Cd₅SeTe₄ in Imm2, #44 / r2SCAN0 / computed band gap Eg 2.26 eV; vs experiment: Cd5SeTe4 (alloy, F-43m): band gap = 1.43 eV (photoluminescence)
Rb₃WO₃F₃ in R3, #146 / HSE06 / computed band gap Eg 6.22 eV
PbSn in R-3m, -3% uniaxial strain along [1-100], other dimensions held / HSE06 / computed band gap Eg 0.00 eV
In6NP2As3 in P3m1, +1% biaxial strain in the (0001) plane / HSE06 / computed band gap Eg 0.00 eV
SiSn in P63mc / GW (G0W0@PBE) / computed band gap Eg 0.59 eV
BaNiO₃ in P6₃mc, #186, +3% uniaxial strain parallel to [112̄0] / HISS / computed band gap Eg 3.73 eV
SrCaF4 in P4/mmm / evGW@r2SCAN / computed band gap Eg 11.61 eV
GaAl2N3 in I-4m2, +1.6% uniaxial strain along [100] / B3LYP / computed band gap Eg 4.99 eV; vs experiment: GaAl2N3 (alloy, P63mc): band gap = 4.87 eV (film, optical transmittance and reflectance)
MgTlBiCl₆ in P312, #149, (112̄0)-plane biaxial strain: -1.2% / RS-DDH / computed band gap Eg 5.47 eV
WTiMo2Te8 in Pmm2, at 2 GPa / HSE03+SOC / computed band gap Eg 0.00 eV
LiMgGaO₃ in Imm2, #44, at the lattice parameters of LiMgInO₃ / DSH / computed band gap Eg 5.31 eV
Sr2CaTe3 in P-3m1 / M05 / computed band gap Eg 3.26 eV
Rh₂Ni in Immm, #71 / r2SCAN-L / computed band gap Eg 0.00 eV
BaC2 in C2/c / sX-LDA / computed band gap Eg 2.77 eV
YbNi₂Si₂ in I4/mmm, #139 / PBEsol / computed band gap Eg 0.00 eV
CsAlH4 in F-43m / SCAN0 / computed band gap Eg 6.59 eV
AgPCO in P2₁/m, #11 / rVV10 / computed band gap Eg 1.65 eV
PdNi₂AgSn₂ in Cmmm, #65, (100)-plane biaxial strain: +1.6% / HSE06 / computed band gap Eg 0.00 eV
InP in Fm-3m, on the lattice of ScP / r2SCAN / computed band gap Eg 0.00 eV; vs experiment: unstrained InP (phase not stated): band gap = 1.35 eV (direct, approximate)
Zn₃ScAlS₆ in R3m, #160 / rev-vdW-DF2 / computed band gap Eg 0.20 eV
β-WB in Cmcm, -1.2% uniaxial strain along [010] / HISS / computed band gap Eg 0.00 eV; vs experiment: unstrained WB (Cmcm): band gap = 0 eV (a metal, no gap)
Na₂PbHgCl₆ in R3, #146, +0.75% uniaxial strain parallel to [11̄00] / rSCAN / computed band gap Eg 2.70 eV
HgSb2Se2Cl2 in C2/m, +2.4% biaxial strain in the (001) plane / HSE06 / computed band gap Eg 1.32 eV
Pb₅C₄Ge in I4̄m2, #119, (001)-plane biaxial strain: -0.5% / HSE06 / computed band gap Eg 0.00 eV
Li2TiF6 in P-31m / DD-r2SCANH / computed band gap Eg 9.92 eV
AuCd₂GaO₄ in I4̄2m, #121 / optB86b-vdW / computed band gap Eg 0.00 eV
PdAu₅ in Cmmm, #65, at the lattice parameters of NiAu₅ / BLYP / computed band gap Eg 0.00 eV
Ga₂AlNP₂ in I4̄m2, #119, -1.5% uniaxial strain parallel to [001] / r2SCAN / computed band gap Eg 1.19 eV
NaLiAu₂Pb₂Te₄ in P2, #3, -2% uniaxial strain parallel to [100] / HSE06 / computed band gap Eg 1.28 eV
CaCu₂SiS₄ in I4̄2m, #121, +0.8% uniaxial strain parallel to [100] / r2SCAN / computed band gap Eg 2.09 eV
Zr₂Ir₃Cd₂ in R3̄m, #166 / r2SCAN+SOC / computed band gap Eg 0.00 eV
Mo₂Si₃C₅ in R3m, #160 / HISS / computed band gap Eg 0.00 eV